DFT results

compound; symmetry; system; functional; volume [Å³ per atom]; experiment
Ta; Im-3m, #229; -; DFT (LDA); 17; volume = 18.06 Å³/atom (diffraction)
MgHgZn₂Te₄; P-4m2, #115; -1.5% uniaxial deformation along [100]; DFT-PBE; 32; -
BaHgPb; C2/m, #12; biaxial ε_∥ = +3%, (001) plane; SevenNet-0 (machine-learned potential); 36; -
Mg₂Sn₃O₅; I-4m2, #119; -; MACE-MPA-0 (machine-learned potential); 18; -
Y₂Hf₃C₄P; R3m, #160; -; DFT-PBEsol; 14; -
KMgSb; P4/nmm, #129; -; PBEsol+D3(BJ); 29; volume = 31.65 Å³/atom (diffraction)
GaAlO₃; Cm, #8; +4.5% uniaxial deformation along [100]; SevenNet-l3i5 (machine-learned potential); 10; -
BaSrTiSnO₆; Pmmm, #47; under 2.5 GPa; rigid-ion Morse (force field); 13; -